Computed values

Within r²SCAN, Gd2S3-type Sc2O3 is found to have a V/N of 10.3 Å³ per atom. As measured, Sc2O3 (Ia-3) has a volume of 11.92 Å³/atom (diffraction). Within r²SCAN, K2 S1 Se3 Y2 (Cm, #8) is found to have a calculated band gap of 2.46 eV. Within WC, MgCuP (P4/nmm) (remark: doubtful: it includes the strain energy of another functional's geometry) is found to have a ΔEf of -0.46 eV atom⁻¹. Within HSE, Sc1 Y1 Zn2 (P4/mmm, #123) is found to have a calculated band gap of 0.00 eV. Within r²SCAN+D3(BJ), Ba4Cd (P-1) is found to have a V/N of 52.1 Å³ per atom. Within r²SCAN, Al2 Ba1 C2 (P-3m1, #164) is found to have a calculated density of 4.679 g/cm3, a mean nearest-neighbour distance of 2.283 angstrom, a unit-cell edge length a of 3.553 angstrom, a unit-cell edge length c of 6.988 angstrom and an average of the 18 shortest interatomic distances from the Ba site of 3.305 angstrom. Ba4 Bi1 O1 P1 (I4mm, #107) (+2.25% shear strain between [100] and [001]) was studied in HSE, where its calculated Eg^dir equals 1.120 eV, its total energy per atom referenced to zero strain equals 0.930 meV atom⁻¹ and its shear stress component equals 0.378 GPa. half-Heusler TiNiSi was studied in DFT-LDA, where its lowest zone-center optical phonon frequency (negative if imaginary) equals 312.3 1/cm. MoSi2-type Ti2Pd (I4/mmm, #139) (+0.75% biaxial strain in the (110) plane) was studied in r²SCAN, where its lattice strain perpendicular to the (110) planes equals -0.712 %. In2O3 (P63/mmc) (at 4 GPa) was studied in HSE, where its calculated Eg^dir equals 2.839 eV. When In2O3 (Ia-3) is measured, the optical gap is 3.75 eV (direct, undoped). Within r²SCAN, Au2 Pt3 (P-3m1, #164) (+2% biaxial strain in the (11-20) plane) is found to have a lattice strain perpendicular to the (11-20) planes of -1.798 %. Within SCAN, Al1 Cu1 Os1 (P4/nmm, #129) is found to have a density of states N(E) averaged over approximately EF ± 0.2 eV of 0.453 states/eV per atom. CaMgYZn (P4mm) was studied in r²SCAN, where its phonon-limited basal-plane resistivity at 300 K equals 42.56 μΩ·cm, its ρph(300 K) along c equals 39.16 μΩ·cm, its EPC constant λ equals 0.432 and its electron mean free path (EMFP) at 300 K equals 5.006 nm. N1 Sb1 Ti2 (R3m, #160) was studied in r²SCAN+SOC, where its calculated band gap equals 0.00 eV. Ge1 Nd2 Ru2 Si1 (P4mm, #99) (at 4 GPa) was studied in PBEsol+SOC, where its density of states N(E) averaged over approximately EF ± 0.2 eV equals 2.483 states/eV per atom, its maximum local spin moment equals 3.075 μB and its largest single-atom μ_orb (magnitude) equals 2.759 μB. Within RS-DDH, Ge1 Hf1 N4 Sn2 (Cm, #8) (+3% uniaxial strain along [010]) is found to have a calculated band gap of 1.90 eV.